Task: estimate the DD-RSH-CAM result for a Si-on-Te substitution in beta-tellurium trioxide (sublattice concentration 1/8) (remark: doubtful).
Answer: calculated widest gap in the density of states around E_F 1.960 eV and calculated E_LUMO − E_HOMO 1.960 eV
Experimentally, undoped TeO3 (VF3-type rhombohedral (phase I, beta-TeO3), R-3c) has a band gap of 3.25 eV (powder).

Task: estimate the r2SCANh+SOC result for ordered GaAs0.75Sb0.25 (space group Cm).
Answer: calculated widest gap in the density of states around E_F 0.200 eV and calculated E_LUMO − E_HOMO 0.200 eV
When GaAs0.75Sb0.25 (alloy, F-43m) is measured, the band gap is 1.08 eV (film, 300 K, photoemission).

Q: What does HSE06 give for AlCu2GaSe4 (space group I-42m)?
A: The calculated widest gap in the density of states around E_F is 1.381 eV and the calculated E_LUMO − E_HOMO is 1.381 eV.
When CuAl0.5Ga0.5Se2 (alloy) is measured, the band gap is 2.21 eV (single crystal, 10 K, from A exciton series, wavelength-modulated reflectivity).

Task: estimate the r²SCAN result for the neutral O self-interstitial in La4N2O3 (space group C2/m) (45-atom simulation cell).
Answer: calculated widest gap in the density of states around E_F 1.884 eV and calculated E_LUMO − E_HOMO 1.884 eV

Q: What does mBJ give for neutral interstitial H in HfO8Sn3 (space group Immm) (24-atom simulation cell)?
A: The calculated widest gap in the density of states around E_F is 3.529 eV and the calculated E_LUMO − E_HOMO is 0.000 eV.

Task: estimate the r2SCANh result for barium indate (space group Pmm2).
Answer: calculated widest gap in the density of states around E_F 1.687 eV and calculated E_LUMO − E_HOMO 1.687 eV
As measured, Ba2In2O5 (Ima2) has an optical gap of 2.94 eV (at an unstated temperature, by diffuse reflectance spectroscopy, on a polycrystal).

Task: estimate the HSE06 result for a Ge-on-Ga substitution (site 5 of 6) in AlGa6N7 (space group R3m) (5.56% Ge doping).
Answer: calculated widest gap in the density of states around E_F 2.568 eV and calculated E_LUMO − E_HOMO 0.000 eV

Task: estimate the r2SCAN+D3(BJ)-ATM result for ordered Mg0.75Cd0.25O (space group Pmn21).
Answer: calculated widest gap in the density of states around E_F 2.776 eV and calculated E_LUMO − E_HOMO 2.776 eV